Within GFN1-xTB (tight binding), SnSi5 (space group P3m1) (at 3 GPa) is found to have a volume of 23 Å³ per atom.
In the lab, unstrained ZnTe (F-43m) shows a volume of 28.08 Å³/atom (diffraction). ZnTe (biaxial ε_∥ = +1.5%, (001) plane) was studied in PBE+D3, where its volume equals 30 Å³ per atom.
When SiC (R3m) is measured, the volume is 10.33 Å³/atom (diffraction). 4H-SiC (space group P6_3mc) was studied in MACE-MPA-0 (machine-learned potential), where its volume equals 11 Å³ per atom.
Measurements on unstrained ThHg2 (P63/mmc) find a volume of 25.12 Å³/atom (diffraction). Within r²SCAN, ThHg2 (space group P6_3/mmc) (biaxial ε_∥ = -3.6%, (10-10) plane) is found to have a volume of 25 Å³ per atom.
Experimentally, LaAlO3 (Pm-3m) has a volume of 11.08 Å³/atom (diffraction). Within GGA-PBE, LaAlO3 (space group P3m1) is found to have a volume of 14 Å³ per atom.
Within PET-OMat-S+D3(BJ) (machine-learned potential), Sr3Hf2SnO9 (space group P4/mmm) (under an applied pressure of 2.5 GPa) is found to have a volume of 14 Å³ per atom.
MoCoP (space group Pnma) was studied in GGA-PBE, where its volume equals 12 Å³ per atom.
HfAl (space group P-6m2) (under uniaxial strain of -1% in the [1-100] direction) was studied in vdW-DF-cx, where its volume equals 19 Å³ per atom.